Crystal & Space group & System & experiment & Theory & Volume [Å³/atom] \\
\hline
GeNbTe$_{6}$ & Pm, No. 6 & - & - & r²SCAN+D4 & 28.9 \\
tetragonal bismuth oxychloride & - & - & volume 18.49 Å³/atom (293 K, diffraction) & r²SCAN+rVV10 & 18.6 \\
Mn$_{2}$ZnN & Cmcm, No. 63 & - & - & DFT-r2SCAN & 11.8 \\
SrCoSi & P4/nmm, No. 129 & spin-restricted & - & DFT-r2SCAN & 22.8 \\
Ta18WGe11 & C2 & - & - & DFT-r2SCAN & 16.7 \\
Cu$_{2}$MgGeTe$_{3}$S & Cm, No. 8 & - & - & HSE06+D3 & 24.8 \\
ErCu4Au & F-43m & - & - & DFT-r2SCAN & 14.4 \\
Ba19In9N9 & C2/m & - & volume 31.00 Å³/atom (293 K, diffraction) & r²SCAN+rVV10 & 30.6 \\
Sr$_{2}$Ru$_{3}$O$_{8}$ & C2/m, No. 12 & - & - & DFT-r2SCAN & 13.8 \\
nickeline (nickel arsenide) & - & - & volume 14.07 Å³/atom (diffraction) & DFT-r2SCAN & 14.1 \\
Ti5Te & C2/m & - & - & DFT-r2SCAN & 17.8 \\
Ca7ScF16 & Fm-3m & - & - & DFT-r2SCAN & 13.2 \\
BiNb3O9 & P21/m & - & - & r²SCANh & 12.8 \\
Ag2In2SiS6 & Cc & - & - & r²SCAN+rVV10 & 22.5 \\
ScAsO$_{3}$ & P2$_{1}$/m, No. 11 & - & - & DFT-r2SCAN & 16.3 \\
HfCu & P4/nmm, No. 129 & spin-restricted & - & r²SCAN+rVV10 & 16.5 \\